{"formula": "Mn₂CaSb₂", "sg": "P3̄m1", "xc": "PBE", "largest single-site spin moment (m_max) [Bohr magnetons]": 3.585, "experimental value": "ordered moment = 3.46 μB (for Mn, neutron diffraction)"}
{"formula": "MoGe", "sg": "P2₁3", "case": "on the lattice of RuGe", "xc": "PBE", "softest optical mode frequency at q = 0 (negative if unstable) [cm-1]": 121.1}
{"formula": "LiInPI", "sg": "R3m", "case": "at 2 GPa", "xc": "PBEsol", "lattice parameter along the a axis [angstrom]": 3.995, "cell parameter along the c axis [angstrom]": 19.91, "ρ [g/cm3]": 5.060, "average nearest-neighbor distance [angstrom]": 2.671, "min. P–1NN distance [angstrom]": 2.520, "distance from phosphorus to the furthest atom in its first coordination sphere [angstrom]": 2.520}
{"formula": "In₂PAs", "sg": "R3m", "xc": "r2SCAN", "computed smallest direct gap [eV]": 0.268}
{"formula": "TaN", "sg": "P63/mmc", "case": "on the lattice of MoN", "xc": "LAK", "DOS within ~0.2 eV of E_F [states/eV per atom]": 0.242, "average v_F [10⁵ m/s]": 5.290}
{"formula": "SnInAg", "sg": "F4̄3m", "xc": "PBEsol", "V/N [Å³ per atom]": 25.4}
{"formula": "CuAu-ordered Ga₂AsSb", "sg": "P4̄m2", "xc": "LDA", "C44 [GPa]": 47.57, "Poisson's ratio ν_H in the Hill approximation": 0.248, "Vickers hardness H_V from an empirical formula [GPa]": 5.750, "longitudinal wave speed c_L in a polycrystal [km/s]": 4.509, "transverse wave speed c_T in a polycrystalline solid [km/s]": 2.610, "elastic Debye temperature θ_D [K]": 295.1}
{"formula": "Ti₂LaKO₆", "sg": "P4/mmm", "xc": "LDA", "lattice parameter along the a axis [angstrom]": 3.849, "cell parameter along the c axis [angstrom]": 7.743, "ρ [g/cm3]": 5.353, "average nearest-neighbor distance [angstrom]": 2.072, "min. O–1NN distance [angstrom]": 1.883, "distance from oxygen to the furthest atom in its first coordination sphere [angstrom]": 1.989}
{"formula": "ZnMgAl₄S₈", "sg": "F4̄3m", "xc": "PBEsol", "hole conductivity effective mass (directional harmonic mean) [m_0]": 0.694}
{"formula": "CrWO₆", "sg": "P42₁2", "xc": "PBE", "DOS within ~0.4 eV of E_F [states/eV per atom]": 0.109}
{"formula": "CuCo₂Fe", "sg": "P4/mmm", "case": "on the lattice of FeCo2Pd", "xc": "PBEsol", "average nearest-neighbor distance [angstrom]": 2.559, "average of the 12 shortest interatomic distances from the Cu site [angstrom]": 2.562}
{"formula": "AlY₂Sc₂N₅", "sg": "C2/m", "xc": "r2SCAN", "computed bandgap energy [eV]": 0.69}
{"formula": "w-boron nitride", "xc": "PBE", "ρ [g/cm3]": 3.455, "average nearest-neighbor distance [angstrom]": 1.567, "lattice parameter along the a axis [angstrom]": 2.554, "cell parameter along the c axis [angstrom]": 4.224, "average of the 4 shortest interatomic distances from the B site [angstrom]": 1.571, "experimental value": "density = 3.487 g/cm³ (wurtzite), a = 2.553, c = 4.228 Å (wurtzite, XRD)"}
{"formula": "Ga₂InN₃", "sg": "Cm", "xc": "PBE", "computed bandgap energy [eV]": 0.60}
{"formula": "Pt2MnSe3", "sg": "P-3m1", "xc": "r2SCAN", "remark": "doubtful: it includes the strain energy of another functional's geometry", "E_f [eV/atom]": -0.42}
{"formula": "Zn₃MgO₄", "sg": "Cm", "xc": "PBE", "effective mass of electrons [m_0]": 0.20}